DFT results

Formula & Space group & Case & Method & Remark & Result & measured \\
\hline
TeO3 & R-3c & - & sX-LDA & - & calculated lowest direct bandgap 2.783 eV & - \\
Sr$_3$Ca$_3$CoCu$_2$Al$_3$ & No. 8 & - & HSE06 hybrid DFT & - & D(E) averaged from about 0.4 eV below to about 0.4 eV above E$_F$ 0.698 states/eV per atom; energy of mixing ΔE$_{mix}$ (reference states: SrCaCuAl and SrCaCoAl, both in space group R3m) 1.136 meV per atom & - \\
lanthanum zirconium zinc antimonide LaZrZn$_2$Sb$_2$ & No. 164 & - & r2SCAN meta-GGA & - & ΔE$_f$ -0.50 eV/atom & - \\
MgIn$_2$SeS$_2$Te & No. 1 & - & r2SCAN meta-GGA & - & electron band mass 0.22 m_0 & - \\
SrCaGaSbO6 & I-4 & - & HSE06 hybrid DFT & doubtful: it includes the strain energy of another functional's geometry & energy of mixing ΔE$_{mix}$ (reference states: Sr$_2$GaSbO$_6$ and Ca$_2$GaSbO$_6$, both in space group I4/m) 4.596 meV per atom & - \\
ordered Cd$_{0.6}$Hg$_{0.4}$Se & No. 119 & uniaxial strain ∥ [100]: +1% & HSE12 & - & calculated bandgap energy 0.98 eV & - \\
Cs2AgRhF6 & Fm-3m & - & DFT (PBEsol) & - & electron band mass 0.89 m_0 & - \\
GaAlTeS & P3m1 & - & DFT-LDA & - & atomic volume 25.1 A^3/atom & - \\
CrGeS$_2$ & No. 166 & - & r2SCAN meta-GGA & not the ground state & net magnetization 0.72 μB per atom & - \\
ordered BaSe$_{0.25}$Te$_{0.75}$ & No. 47 & -0.8% (001) biaxial strain & r2SCAN meta-GGA & - & frequency of the lowest Γ-point optical mode (negative values denote imaginary frequencies) 42.81 cm-1; mean high-frequency relative permittivity 5.225; polarization-averaged long-wavelength refractive index 2.286 & - \\
WRh$_4$ intermetallic & No. 87 & - & PET-OMat-S (machine-learned potential) & - & atomic volume 14.4 A^3/atom & - \\
scandium indium yttrium nitride Sc$_2$InYN$_4$ & No. 166 & - & PET-OMAD-S (machine-learned potential) & - & C44 100.6 GPa; Hill-averaged Poisson ratio 0.236; longitudinal sound velocity v$_l$ (polycrystalline) 7.452 km s⁻¹; transverse acoustic velocity v$_T$ in polycrystalline form 4.382 km s⁻¹; Θ$_D$ (elastic) 627.1 K & - \\
zinc hafnium indium carbide ZnHf$_4$InC$_2$ & No. 187 & - & DFT (PBEsol) & - & atomic volume 16.6 A^3/atom & - \\
AuH4WNS4 & I-4 & - & r²SCAN+D3(BJ) & - & electron band mass 2.40 m_0 & - \\
CdCN2 & R-3m & - & r2SCAN meta-GGA & - & calculated bandgap energy 2.77 eV & - \\
francium cadmium telluride Fr$_2$CdTe$_2$ & No. 72 & - & DD-PBE0 & - & calculated bandgap energy 2.84 eV & - \\
Sc2N & P63mc & +3.6% biaxial strain in the (11-20) plane & r2SCAN meta-GGA & - & lattice strain Δd/d$_0$ of the (11-20) planes -1.342 % & - \\
Ti$_2$CuAg$_3$ intermetallic & No. 187 & - & DFT (PBEsol) & - & atomic volume 15.6 A^3/atom & - \\
NbMo5 & Cmmm & - & SevenNet-l3i5 (machine-learned potential) & - & frequency of the lowest Γ-point optical mode (negative values denote imaginary frequencies) 100.4 cm-1 & - \\
Hf2CoCuGe2 & P3m1 & - & HSE06 hybrid DFT & - & ΔE$_f$ -0.55 eV/atom & - \\
Cs$_2$TeCl$_4$Br$_2$ & No. 139 & - & DFT (PBEsol) & - & K$_0$ 11 GPa & - \\
wurtzite MgSe & - & +2.4% (11-20) biaxial strain & r2SCAN meta-GGA & - & cell length a 4.270 angstrom; c-axis length 6.969 angstrom; crystal density 3.192 g/cm3; average nearest-neighbor distance ⟨d$_{NN}$⟩ 2.585 angstrom; shortest Se–neighbor distance in the first coordination shell 2.585 angstrom; largest Se–ligand distance in the first coordination shell 2.609 angstrom & unstrained MgSe (hexagonal, P63mc): a = 4.145, c = 6.723 Å; unstrained MgSe (rock salt, Fm-3m): density = 4.21 g/cm³ \\
YGe2 & P6/mmm & - & r2SCAN meta-GGA & - & frequency of the lowest Γ-point optical mode (negative values denote imaginary frequencies) 50.18 cm-1 & - \\
Ta₂NbWRu₂ intermetallic & Cmmm, orthorhombic & 15 GPa & HSE06 hybrid DFT & without LO-TO splitting & ω$_{max}$(Γ) 269 cm-1 & - \\
Ta$_5$Rh intermetallic & No. 123 & under biaxial strain of +2% in the (001) plane, other dimensions fixed & HSE06 hybrid DFT & without LO-TO splitting & ω$_{max}$(Γ) 181 cm-1 & - \\
ZnGePAs & R3m & at 1 GPa & DFT-LDA & without LO-TO splitting & ω$_{max}$(Γ) 379 cm-1 & - \\
RuAgZn$_2$ intermetallic & No. 225 & - & HSE06 hybrid DFT & - & ΔE$_f$ 0.00 eV/atom & - \\
calcium silver copper silicide CaAgCuSi$_2$ & No. 119 & under 6 GPa pressure & DFT (PBEsol) & without LO-TO splitting & ω$_{max}$(Γ) 483 cm-1 & - \\
Ti$_2$NbZn intermetallic & No. 225 & - & DFT (PBEsol) & - & C44 61.27 GPa; isotropically averaged Drude plasma energy 3.986 eV; directionally averaged resistivity–mean free path product 10.21 10⁻¹⁶ Ω m²; Hill-averaged Poisson ratio 0.368; longitudinal sound velocity v$_l$ (polycrystalline) 5.330 km s⁻¹; transverse acoustic velocity v$_T$ in polycrystalline form 2.438 km s⁻¹ & - \\
titanium ruthenium iron germanide TiRuFeGe & No. 216 & uniaxial strain ∥ [001]: +3% & PET-OMat-S (machine-learned potential) & - & energy relative to the unstrained structure 10.29 meV per atom; applied uniaxial stress (σ > 0 for tension) 8.217 GPa & - \\
Zr$_4$NiCu intermetallic & No. 65 & - & EAM (force field) & - & arithmetic mean of the Voigt and Reuss shear moduli 40.62 GPa; Hill Young's modulus E$_H$ 108.6 GPa; Hill-averaged Poisson ratio 0.337; longitudinal sound velocity v$_l$ (polycrystalline) 4.729 km s⁻¹; transverse acoustic velocity v$_T$ in polycrystalline form 2.344 km s⁻¹; Θ$_D$ (elastic) 297.6 K & - \\
silver lead bromide AgPb$_2$Br$_5$ & No. 15 & under 2 GPa pressure & DFT (PBEsol) & - & atomic volume 26.9 A^3/atom & AgPb2Br5 (C2/c) at ambient pressure: volume = 29.22 Å³/atom (diffraction) \\